DFT results

Calculations on Pd3ScLi [Cmmm] with r2SCAN meta-GGA yield an electrical resistivity at 300 K of 7.3 μΩ·cm.
Calculations on Pd3InH [Pm-3m] with r2SCAN meta-GGA yield an electrical resistivity at 300 K of 14.3 μΩ·cm.
With r2SCAN meta-GGA, we obtain for BePtPdLi [F-43m] an electrical resistivity at 300 K of 3.9 μΩ·cm.
Calculations on Rh2SrSi2 [I4/mmm] with r2SCAN meta-GGA yield an electrical resistivity at 300 K of 16.4 μΩ·cm.
Calculations on CoZr6As2 [P-62m] with r2SCAN meta-GGA yield an electrical resistivity at 300 K of 61.9 μΩ·cm.
With DFT (PBEsol), we obtain for Ru2TaTi [Fm-3m] an electrical resistivity at 300 K of 38.0 μΩ·cm.
With DFT (PBEsol), we obtain for tungsten monohydride (WH) [P63/mmc] an electrical resistivity at 300 K of 16.2 μΩ·cm.
With DFT (PBEsol), we obtain for Be2ThH2 [P-3m1] an electrical resistivity at 300 K of 16.1 μΩ·cm.
With r2SCAN meta-GGA, we obtain for half-Heusler BiNiZr an electrical resistivity at 300 K of 52.0 μΩ·cm.
Calculations on MoNiB2 [Amm2] with r2SCAN meta-GGA yield an electrical resistivity at 300 K of 31.0 μΩ·cm.
With r2SCAN meta-GGA, we obtain for rock-salt SnAs [Fm-3m] an electrical resistivity at 300 K of 9.4 μΩ·cm. Experiment gives it a resistivity of 50 μΩ cm (298 K).
Calculations on PdCaH2 [P4/mmm] with DFT (PBEsol) yield an electrical resistivity at 300 K of 7.6 μΩ·cm.
Calculations on Be8Sc3Si2P6 [P-3m1] with r2SCAN meta-GGA yield an electrical resistivity at 300 K of 33.0 μΩ·cm.
Calculations on InAc3N [Pm-3m] with r2SCAN meta-GGA yield an electrical resistivity at 300 K of 40.5 μΩ·cm.
With r2SCAN meta-GGA, we obtain for Be2Ir3Si [P-3m1] an electrical resistivity at 300 K of 2.5 μΩ·cm.
With DFT (PBEsol), we obtain for kravtsovite (Ag2PdS) an electrical resistivity at 300 K of 40.6 μΩ·cm.
Calculations on Mo2NbGe [P42/mmc] with r2SCAN meta-GGA yield an electrical resistivity at 300 K of 22.6 μΩ·cm.
Calculations on ZnNi [Pmma] with DFT (PBEsol) yield an electrical resistivity at 300 K of 5.5 μΩ·cm.
With DFT (PBEsol), we obtain for AlMoSi [Fdd2] an electrical resistivity at 300 K of 31.2 μΩ·cm.
Calculations on Ni2CaB2N [I4/mmm] with DFT (PBEsol) yield an electrical resistivity at 300 K of 25.6 μΩ·cm.
Calculations on MgLiSi [F-43m] with DFT (PBEsol) yield an electrical resistivity at 300 K of 17.2 μΩ·cm.
With r2SCAN meta-GGA, we obtain for Tc2MoTi [Fm-3m] an electrical resistivity at 300 K of 10.5 μΩ·cm.
With r2SCAN meta-GGA, we obtain for WC-type tantalum arsenide an electrical resistivity at 300 K of 23.2 μΩ·cm. When TaAs (I41md) is measured, the resistivity is 35 μΩ cm (single crystal, 300 K).
Calculations on NaGe [Cmcm] with DFT (PBEsol) yield an electrical resistivity at 300 K of 20.6 μΩ·cm.
Calculations on Y3PbN [Pm-3m] with DFT (PBEsol) yield an electrical resistivity at 300 K of 36.6 μΩ·cm.
Calculations on AuNa2 [I4/mcm] with DFT (PBEsol) yield an electrical resistivity at 300 K of 4.3 μΩ·cm.
With r2SCAN meta-GGA, we obtain for HgTh2 [I4/mcm] an electrical resistivity at 300 K of 43.9 μΩ·cm.
Calculations on La3InI3 [Pm-3m] with r2SCAN meta-GGA yield an electrical resistivity at 300 K of 38.5 μΩ·cm.
Calculations on TcMoHf2 [Fm-3m] with DFT (PBEsol) yield an electrical resistivity at 300 K of 14.3 μΩ·cm.
Calculations on RhNiBa2N2 [Pmmm] with r2SCAN meta-GGA yield an electrical resistivity at 300 K of 10.2 μΩ·cm.
With r2SCAN meta-GGA, we obtain for Ni4AcGe [P-6m2] an electrical resistivity at 300 K of 23.8 μΩ·cm.
With r2SCAN meta-GGA, we obtain for BeMgSi [P-6m2] an electrical resistivity at 300 K of 12.5 μΩ·cm.